Simulation summary

DFT-PBEsol predicts that FeB-type MnB has a lattice constant a of 5.364 Å, a lattice constant b of 2.963 Å and a lattice constant c of 4.069 Å. In the lab, it shows a = 5.56, b = 2.977, c = 4.145 Å (diffraction, on the paper's own axes).

vdW-DF2 predicts that KZn4(BO3)3 [P2/c] has a lattice constant a of 7.058 Å, a lattice constant b of 5.102 Å, a lattice constant c of 12.790 Å and a cell angle β of 93.38 degrees.

PBE+U gives Cr2CdSe4 spinel a lattice constant a of 10.949 Å. As measured, it has a = 10.733 Å (single crystal, single-crystal X-ray diffraction).

optB86b-vdW predicts that Cs-I has a lattice constant a of 5.944 Å. Measurements on it find a = 6.067 Å (bcc).